DFT results

Formula & Space group & Case & expt. & Functional & Atomic volume [Å3/atom] \\
\hline
MoNbTa$_2$P$_4$ & P3m1 & - & - & vdW-DF3-opt1 & 15.4 \\
rock-salt RbH & Fm-3m & - & volume = 27.50 Å³/atom (diffraction) & DFT (PBEsol) & 26.0 \\
ScFe & Pm$\bar{3}$m & - & - & DFT (PBEsol) & 14.7 \\
PbSi$_{4}$C & Imm2 & uniaxial strain ε = -3.6% along [010] & - & PET-OMat-S (machine-learned potential) & 19.2 \\
NbRhCo$_{4}$ & F$\bar{4}$3m & - & - & TM & 12.1 \\
La$_{3}$Cd$_{2}$ & I4/mmm & - & - & DFT (PBEsol) & 29.4 \\
In$_{4}$Al$_{2}$AsBi$_{5}$ & P3m1 & - & - & PET-MAD-S 1.6 (machine-learned potential) & 34.5 \\
TiPd$_{5}$Sb & P4/mmm & - & - & DFT (LDA) & 16.0 \\